Crystal & Space group & Case & Theory & Remark & Result & experimental value \\
\hline
TiTaC & P3m1 & (11-20) surface, 9.2 Å film & PET-OMat-S (machine-learned potential) & - & γ$_{surf}$ 2.84 J m⁻² & - \\
Al$_2$GaPAs$_2$ & P1 & - & DFT (PBEsol) & - & m$_h$* (harmonic average over directions) 0.221 m_e; ΔE$_{mix}$ vs. P3m1 Ga$_3$PAs$_2$ and P3m1 Al$_3$PAs$_2$ 3.388 meV/atom & - \\
calcite-type GaBO$_3$ & - & neutral missing O atom (VO), 40-atom cell, μ$_i$ = μ$_i$(pure element) & DFT-LDA & doubtful: it includes the strain energy of another functional's geometry & formation energy E$_f$ 6.58 eV & - \\
SnSi7 & P3m1 & neutral Sn vacancy, 32-atom cell, Si-rich & DFT (r2SCAN) & doubtful: it includes the strain energy of another functional's geometry & formation energy E$_f$ 3.10 eV & - \\
In2BrI & Amm2 & (010) surface, 4.6 Å film & PET-MAD-S 1.6 (machine-learned potential) & - & γ$_{surf}$ 0.12 J m⁻² & - \\
TiSeTe & P3m1 & 2D form, 5-layer-thick film & DFT-LDA & doubtful & work function Φ 5.06 eV & - \\
ScInGaN$_3$ & Imm2 & neutral missing Sc atom (VSc), biaxially strained by -2.4% in the (001) plane (tetragonal {001}), cell of 30 atoms, relative to the elemental phases & TPSS & doubtful: it includes the strain energy of another functional's geometry & formation energy E$_f$ 8.96 eV & - \\
SnGeO$_4$ & P$\bar{4}$2$_1$m & - & TPSS & - & computed largest eigenvalue gap in the neighborhood of the Fermi level 1.240 eV; computed energy of the lowest unoccupied state relative to the highest occupied state 1.240 eV & - \\
(010) InGaAlP$_3$ surface & Cm & 6.0 Å thick layer & MS2 & - & conduction band minimum below the vacuum level 4.84 eV & - \\
pyrite-type HAlO$_2$ & - & N at the O position (NO), sublattice concentration 1/16 & PBE+D3 & doubtful: it includes the strain energy of another functional's geometry & substitutional energy 5.17 eV & - \\
HfZrSi$_2$O$_8$ & I$\bar{4}$m2 & neutral interstitial H (H$_\text{i}$), supercell of 36 atoms & DFT (PBE) & - & computed largest eigenvalue gap in the neighborhood of the Fermi level 4.739 eV; computed energy of the lowest unoccupied state relative to the highest occupied state 0.000 eV & - \\
Si$_5$C$_3$SnGe & Cm & - & PET-OMat-S (machine-learned potential) & - & ΔH$_f$ 0.26 eV per atom & - \\
(11$\bar{2}$0) Ga$_3$AlN$_4$ surface & P3m1 & 6.4 Å thick layer & DFT (PBEsol) & doubtful: it includes the strain energy of another functional's geometry & γ$_{surf}$ 1.93 J m⁻² & - \\
FeB-type TiSi & - & neutral Ti-on-Si antisite defect (TiSi), supercell of 32 atoms, under titanium-rich conditions & DFT (PBEsol) & doubtful: it includes the strain energy of another functional's geometry & formation energy E$_f$ 1.14 eV & - \\
3R-GaSe & - & 2D form, 1L nanosheet & PBE+D4 & doubtful: it includes the strain energy of another functional's geometry & ΔH$_f$ -0.48 eV per atom & - \\
GaAl$_2$BN$_4$ & Fmm2 & neutral Ga-on-Al antisite defect (GaAl) (site 1 of 2), supercell of 32 atoms & HSE06@PBE & - & computed largest eigenvalue gap in the neighborhood of the Fermi level 4.122 eV; computed energy of the lowest unoccupied state relative to the highest occupied state 4.122 eV & - \\
Sb$_2$POCl & P4/nmm & - & DFT (PBEsol) & - & lattice parameter a 3.879 Å; unit-cell parameter c 13.62 Å; mass density 5.282 g/cm^3; average distance from each atom to its closest neighbor 2.548 Å; minimum interatomic distance 2.265 Å & - \\
MgLaAuAl & F$\bar{4}$3m & - & PET-OMat-S (machine-learned potential) & - & volume 23.1 Å3/atom & - \\
ZrTiO$_4$ & P2/c & neutral missing Ti atom (VTi), supercell of 36 atoms & hybrid DFT (HSE06) & - & computed largest eigenvalue gap in the neighborhood of the Fermi level 2.199 eV; computed energy of the lowest unoccupied state relative to the highest occupied state 1.115 eV; net spin magnetization integrated over the cell 4 Bohr magnetons; maximum local spin moment 0.783 Bohr magnetons & undoped ZrTiO4 (alloy, Pbcn): band gap 3.65 eV (diffuse reflectance at room temperature) \\
zincblende SiC & - & As at the C position (AsC), sublattice concentration 1/27 & PBE+D3(BJ) & doubtful: it includes the strain energy of another functional's geometry & substitutional energy 3.68 eV & - \\
(110) beta-PdCu surface & - & 6.3 Å thick layer & DFT (r2SCAN) & - & computed E$_g$ 0.00 eV & bulk PdCu (Pm-3m): band gap 0 eV (metallic, no gap) \\
La$_8$Te & P$\bar{6}$2m & neutral missing La atom (VLa) (13-fold site), supercell of 27 atoms & PW91 & - & electronic density of states near the Fermi level (within about 0.4 eV) 1.435 states/eV per atom & - \\
InGa$_2$As$_2$Sb & P3m1 & - & DFT (r2SCAN) & - & volume 26.8 Å3/atom & - \\
Hf2CH & R-3m & (11-20) surface, 8.2 Å film & DFT (PBEsol) & - & distance between the top and bottom atomic planes of the slab 6.527 Å; minimum interatomic distance 2.103 Å & - \\
NiAl3 & C2/m & (010) surface, 4.2 Å film & rev-vdW-DF2 & - & electronic density of states near the Fermi level (within about 0.2 eV) 0.474 states/eV per atom & - \\
CaCdAsBr & P-6m2 & (11-20) surface, 7.2 Å film & DFT (PBEsol) & - & γ$_{surf}$ 0.14 J m⁻² & - \\
Ni2SbTe2 & P63/mmc & (11-20) surface, 5.8 Å film & DFT (PBEsol) & - & computed E$_g$ 0.00 eV & - \\
ZrMoTeO8 & P3m1 & - & DFT (PBE) & - & computed E$_g$ 3.28 eV & - \\
(100) Al$_3$P$_2$As surface & I$\bar{4}$m2 & 5.9 Å thick layer & PET-OMat-S (machine-learned potential) & - & γ$_{surf}$ 0.86 J m⁻² & - \\
Mo$_2$S$_3$Se & P2$_1$/m & 2D form, 1L nanosheet & r2SCAN+D3(BJ) & - & average distance from each atom to its closest neighbor 2.420 Å; thickness t measured between outermost atomic centres 3.264 Å; lattice parameter a 3.204 Å; unit-cell parameter b 5.545 Å & - \\
(10$\bar{1}$0) Mg$_6$S$_3$Te$_2$Se surface & P31m & 6.4 Å thick layer & DFT-LDA & - & conduction band minimum below the vacuum level 3.67 eV & - \\
LaYS$_3$ & P3m1 & Ca at the Y position (CaY), sublattice concentration 1/6 & DFT (PBE) & - & lattice parameter a 4.527 Å; unit-cell parameter c 7.145 Å; average nearest-neighbor distance at the 4-coordinate dopant site 2.778 Å; volume change per atom 0.789 % & - \\